First-principles data

Mo3Cr in Immm (-1% biaxial strain in the (001) plane) was studied in SevenNet-0 (machine-learned potential), where its volume equals 15 Å³/atom.

Within r2SCAN+rVV10, HgSnSe2 in Pmmn is found to have a volume of 28 Å³/atom.

Within DFT (LDA), SnSrBa in F-43m is found to have a volume of 43 Å³/atom.

Within rVV10, PtSn2S4Se2 in C2/m is found to have a volume of 23 Å³/atom.

Within GFN1-xTB (tight binding), Ga2InN3 in Imm2 is found to have a volume of 14 Å³/atom.

BiGa2AsO8 in Cmmm was studied in SevenNet-0 (machine-learned potential), where its volume equals 11 Å³/atom.

delta1-MoN was studied in DFT-r2SCAN, where its volume equals 10 Å³/atom. Experimentally, MoN (P63mc) has a volume of 10.01 Å³/atom (diffraction).

Within rVV10, VMoS4 in Amm2 is found to have a volume of 18 Å³/atom.